DFT results

Crystal & Symmetry & System & Functional & Remark & Result & measured \\
\hline
KZnErH$_6$ & #156 & - & DFT (PBEsol) & not the ground state & largest local spin magnetic moment μ$_{spin}$ 2.567 μ_B & - \\
Si$_2$C & #156 & - & MACE-MPA-0 (machine-learned potential) & - & mean atomic volume 12.8 Å3/atom & - \\
Na2LiF3 & P-3m1 & +2% biaxial strain in the (0001) plane & PBEsol+D3(BJ) & - & lowest zone-center optical phonon frequency (negative if imaginary) 153.5 cm⁻¹ & - \\
KNiPS$_4$ & #136 & under biaxial strain of +3% in the (001) plane & HSEsol & - & theoretical energy gap 2.82 eV & - \\
Mg$_4$PdZn & #12 & uniaxial [010] strain of -1% & SevenNet-l3i5 (machine-learned potential) & doubtful: it relaxed to a cell whose proportions differ from the given one's by over 8% & E$_{strained}$ − E$_{unstrained}$ 0.130 meV atom⁻¹; σ (uniaxial, tension positive) -0.233 GPa & - \\
BaSrTi$_2$O$_6$ & #38 & uniaxial [010] strain of +1.5% & PET-OMAD-S (machine-learned potential) & - & mean atomic volume 12.3 Å3/atom & - \\
Sr2LaNbO6 & Amm2 & - & DFT-LDA & - & heat of formation -3.21 eV/atom & - \\
wurtzite GaN & - & ε$_{biax}$ = +1% in the (0001) plane, all other strains zero & DFT (PBEsol) & - & lowest zone-center optical phonon frequency (negative if imaginary) 139.5 cm⁻¹; average high-frequency dielectric constant 5.963; polarization-averaged long-wavelength refractive index 2.442 & unstrained GaN (P63mc): electronic permittivity = 5.5, refractive index = 2.29 (300 K, infrared) \\
TiTaMo & #74 & - & PET-OMat-S (machine-learned potential) & - & heat of formation -0.06 eV/atom & - \\
Pb2Se2VO8Cl & P21 & +2.25% shear strain between [010] and [100] & GLLB-SC & - & m$_h$* (harmonic average over directions) 4.811 mₑ & - \\
Ag$_3$Sb & #194 & - & r2SCAN meta-GGA & - & mean atomic volume 21.0 Å3/atom & Ag3Sb (Pmm2): volume = 18.93 Å³/atom (diffraction) \\
InGa3Al2N6 & Cm & -1.5% biaxial strain in the (001) plane & DFT (PBE) & - & theoretical E$_g$ (direct) 1.627 eV & - \\
SnSi$_2$Ge$_3$ & #21 & under biaxial strain of -2% in the (001) plane & HSE06@PBE & - & theoretical energy gap 0.63 eV & - \\
rock salt RbBr & #225 & P = 2 GPa & DFT-LDA & - & electron effective mass 0.34 mₑ & - \\
InGaP2 & P-4m2 & on the lattice of InAlP2 & HSEsol & - & theoretical energy gap 1.74 eV & unstrained Ga0.5In0.5P (alloy, F-43m): band gap = 1.98 eV \\
CdZn5S5Se & P3m1 & +1% biaxial strain in the (11-20) plane & Stillinger-Weber (force field) & - & E$_{strained}$ − E$_{unstrained}$ 1.670 meV atom⁻¹; avg. in-plane stress (+ = tension) 1.237 GPa & - \\
InAlP2 & P-4m2 & +2% biaxial strain in the (001) plane & DFT (PBEsol) & - & mean atomic volume 23.2 Å3/atom & - \\
Ge2SSe & Pmc21 & - & DFT-LDA & - & polycrystalline shear modulus in the Voigt-Reuss-Hill approximation 29.22 GPa; polycrystalline Young's modulus (Hill) 71.60 GPa; Poisson's ratio (Voigt–Reuss–Hill average) 0.225 & - \\
ZrTa$_2$Nb$_3$N$_6$ & #8 & uniaxial [001] strain of +1.5% & DFT (PBEsol) & - & length of lattice vector a 12.15 Å; lattice parameter b 2.975 Å; unit-cell edge length c 7.671 Å; density 10.54 g/cm^3; ⟨d$_{NN}$⟩ 2.181 Å; minimum distance from Nb to its nearest neighbors 2.161 Å & - \\
KSbO$_2$ & #166 & - & DFT (PBEsol) & - & polycrystalline shear modulus in the Voigt-Reuss-Hill approximation 38.68 GPa; polycrystalline Young's modulus (Hill) 99.71 GPa; elastic stiffness c11 142.9 GPa; elastic stiffness c12 56.12 GPa; elastic stiffness c13 48.91 GPa; elastic stiffness c33 118.5 GPa & - \\
NaMn$_4$F$_{13}$ & #82 & - & PBE+U & - & total magnetic moment per atom 0.89 Bohr magnetons per atom & - \\
ScAlO$_3$ & #155 & uniaxial [0001] strain of +1% & DFT (PBEsol) & - & mean atomic volume 10.1 Å3/atom & unstrained ScAlO3 (Pnma): volume = 9.30 Å³/atom (293 K, diffraction) \\
BiSbS$_3$ & - & two-dimensional structure & DFT (PBEsol) & - & ⟨d$_{NN}$⟩ 2.722 Å; thickness d from the bottommost to the topmost atom 6.534 Å; length of lattice vector a 3.922 Å; mean first-shell distance ⟨R⟩ for the S site 2.796 Å & - \\
TaWMoP$_3$ & #187 & 14% unlike-species pairs, P$\bar{6}$m2 ordering & DFT (PBE) & - & density of states N(E) averaged over approximately E$_F$ ± 0.4 eV 0.407 states/eV per atom & - \\
RuCu2Al6 & I4/mmm & at 1.5 GPa & DFT-LDA & - & mean atomic volume 15.5 Å3/atom & - \\
MoVSSe3 & P3m1, No. 156 & on the lattice of WMoSSe3 & DFT-LDA & - & total magnetic moment per atom 0.06 Bohr magnetons per atom & - \\
Ca$_2$ScNbO$_6$ & #123 & - & PW91 & - & heat of formation -3.03 eV/atom & - \\
ScAlN2 & P-4m2 & - & DFT (PBE) & - & mean atomic volume 12.6 Å3/atom & - \\
ScGaO$_3$ & #155 & - & DFT (PBEsol) & - & density 5.059 g/cm^3; ⟨d$_{NN}$⟩ 1.981 Å; length of lattice vector a 5.158 Å; unit-cell edge length c 27.81 Å & - \\
HfZrO$_4$ & #115 & under biaxial strain of -1.2% in the (100) plane & HSE06@PBE & - & theoretical E$_g$ (direct) 6.313 eV & - \\
stannite-type Cu$_2$CoSnSe$_4$ & - & ε$_{biax}$ = +2.4% in the (110) plane, all other strains zero & DFT (PBEsol) & - & density of states N(E) averaged over approximately E$_F$ ± 0.2 eV 0.483 states/eV per atom; spin polarization P close to the Fermi level -35.70 %; largest local spin magnetic moment μ$_{spin}$ 1.858 μ_B; E$_{strained}$ − E$_{unstrained}$ 10.15 meV atom⁻¹; avg. in-plane stress (+ = tension) 3.295 GPa & - \\
InAuAl$_2$P$_4$ & #25 & uniaxial [010] strain of -1.6% & DFT (PBEsol) & - & mean atomic volume 21.5 Å3/atom & - \\